Simulation summary

Compound	Symmetry	Method	Volume [Å³/atom]	lab value
monoclinic Ca2BN2(N3)	C2/m	HSE06	15.6	-
monoclinic CuHgAlBr6	C2	r²SCAN+D4	30.5	-
La2SiO4Se	Pbcm	HSE06	16.1	-
orthorhombic K2AgVS4	Fddd	r²SCAN+rVV10	25.3	volume 26.18 Å³/atom (diffraction)
monoclinic Si5B2O13	C2	r²SCAN+rVV10	13.8	-
monoclinic potassium hexatitanate	C2/m	HSE06	15.1	-
orthorhombic ThSbSe	Immm	r2SCAN	29.5	-
RbNaMo3O10	Pnma	r2SCAN	14.9	-
tetragonal Ca2Cu6As5	I4/mmm	r2SCAN	17.1	-
SrBPO5	P3121	r²SCAN+rVV10	11.4	volume 11.54 Å³/atom (diffraction)
triclinic Na2SO4·H2O	P1	PBEsol	13.4	-
hexagonal CaGaSn	P63/mmc	PBEsol	24.8	-
anti-PbO-type cobalt monoselenide	-	PBE	19.1	CoSe (P63/mmc): volume 15.12 Å³/atom (diffraction)
cubic LuAcCd2	Fm-3m	PBE	29.8	-
hexagonal ThIrSn	P-62m	r2SCAN	22.7	-
Cs2Sn2S3	I213	r²SCAN+rVV10	39.3	-